Simulation summary

r2SCAN+rVV10 predicts that Lu4FeCd3 [P4/mmm] has an average volume per atom of 22 Å³ per atom.
SevenNet-0 (machine-learned potential) gives LaFeSi [P4/nmm] (-1.5% biaxial strain in the (100) plane) an average volume per atom of 20 Å³ per atom.
MACE-MPA-0 (machine-learned potential) gives La2Pd2Tl [P4/mbm] an average volume per atom of 25 Å³ per atom.
GGA-PBEsol gives RbK4CuAs2 [R-3m] an average volume per atom of 31 Å³ per atom.
GGA-PBEsol gives orthorhombic ordered ZrTe0.5Se0.5 [No. 38] an average volume per atom of 21 Å³ per atom.
HSE gives trigonal Hg3Be5S7Se [No. 156] an average volume per atom of 19 Å³ per atom.
HSEsol gives HfZrO4 [Pm] an average volume per atom of 11 Å³ per atom.
r2SCAN+SOC gives tetragonal YGa2 [No. 141] an average volume per atom of 21 Å³ per atom. When YGa2 (P6/mmm) is measured, the volume is 21.10 Å³/atom (diffraction).
GFN1-xTB (tight binding) predicts that Al5As4Sb [I-4] (+1.5% uniaxial strain along [001]) has an average volume per atom of 22 Å³ per atom.
r²SCAN gives trigonal thallium(I) telluride [No. 164] an average volume per atom of 36 Å³ per atom. In the lab, Tl2Te (C2/c) shows a volume of 32.68 Å³/atom (293 K, diffraction).
r²SCAN predicts that monoclinic Ca3MgZn2N2As2 [No. 6] has an average volume per atom of 19 Å³ per atom.
GGA-PBEsol predicts that CsLiSn4Cl10 [I422] has an average volume per atom of 27 Å³ per atom.